Calculated properties

At the rVV10 level, a freestanding sheet of TeAsCl (P6_3mc) (layer count 1) shows a calculated lowest direct band-gap energy E_dir of 1.943 eV.
According to r²SCAN, a neutral missing Mg atom (site 2 of 2) in Mg3Au12In (P4/mmm) (32-atom supercell, elemental reference states) has an E_f of 1.77 eV.
According to HSE06, a (110)-oriented film of Cs2NaTiCl6 (~11 Å thick) has an E_vac − E_VBM of 5.72 eV.
At the r²SCAN level, Ba substituting for Ca in CaY3 (P63/mmc) (1 in 6) shows a ΔE_sub of 0.40 eV.
According to HISS+SOC, the (010) face of MgCdZn3Te5 (Cm) (8.8 Å thick) has an electron affinity (EA) of 3.12 eV.
At the GGA-PBEsol level, a neutral H interstitial in AlB6N7 (C2) (56-atom cell) shows a total spin moment per cell of 1 μ_B and a maximum spin magnetic moment on a single atom of 0.166 μ_B.
At the GGA-PBEsol level, ZrAuCu3Ni (R3m) shows an enthalpy of mixing ΔH_mix from the F-43m end members ZrAuCu4 and ZrAuNi4 of -0.049 meV per atom.
At the r2SCAN+D3(BJ) level, CdVO3 (Pnma) shows a magnetic moment per atom of 0.20 μ_B/atom. Experimentally, it has a net moment of 0.2 μB/atom (roughly, at 2 K, by SQUID magnetometry, on a polycrystal).
At the GGA-PBEsol level, the (001) surface of UPb2TeO8 (P21/c) (11.9 Å film) shows a calculated E_g of 1.81 eV.
According to SevenNet-0 (machine-learned potential), a neutral Te antisite on the Ge site (site 1 of 3) in SnGeTe2 (C2) (36-atom supercell, elemental reference states) has an E_f of 0.46 eV.
According to r²SCAN, RhMoO5 (Pmma) has a magnetic moment per atom of 0.09 μ_B/atom.
At the HSE06 level, Nb4WMo5 (P4/mmm) shows a calculated E_g of 0.00 eV.